Simulation summary

monoclinic Co1 La2 Ni1 Rh2 in #12
functional: PBEsol+DMFT
maximum dynamically screened moment of a d shell in the paramagnetic state: 0.552 μ_B
maximum short-time (τ = 0) d-shell moment: 1.556 μ_B
ratio of the quasiparticle effective mass to the band mass: 1.522

Mg6Ga2N in Fm-3m
functional: HSE06
lowest zone-center optical phonon frequency (negative if imaginary): 86.67 cm-1

tetragonal Ca1 Cd1 Ge1 in #129
functional: optPBE-vdW
remark: without LO-TO splitting
ω$_{max}$(Γ): 180 cm-1

tetragonal niobium arsenide in #109, +2.4% biaxial strain in the (100) plane, other dimensions held
functional: PET-MAD-S 1.6 (machine-learned potential)
remark: without LO-TO splitting
ω$_{max}$(Γ): 251 cm-1
experiment: unstrained NbAs (non-centrosymmetric body-centred tetragonal (NbAs type), I41md): highest zone-centre phonon 268.2 cm⁻¹ (single crystal, 300 K, polarized micro-Raman)

tetragonal Fe1 Ni3 in #139
functional: PBEsol+SOC
D(E) averaged from about 0.2 eV below to about 0.2 eV above E$_{F}$: 1.016 states/eV per atom
largest atomic spin magnetic moment: 2.779 μ_B
largest orbital moment magnitude on any atom: 0.058 μ_B
experiment: Fe1 Ni3 (Cu3Au type (L1_2), Pm-3m): ordered moment 2.97 μB (for Fe, 298 K, neutron diffraction and magnetization)

cubic Rh7 Sn1 in #225
functional: HSE12s
cell volume per atom: 14.0 Å^3/atom

hexagonal magnesium boron nitride in #176, at 6 GPa
functional: PBEsol
cell volume per atom: 9.7 Å^3/atom
experiment: Mg3BN3 (P63/mmc) at ambient pressure: volume 12.46 Å³/atom (diffraction)

monoclinic Au1 Ba8 Cu3 in #12
functional: PET-MAD-S 1.6 (machine-learned potential)
cell volume per atom: 40.5 Å^3/atom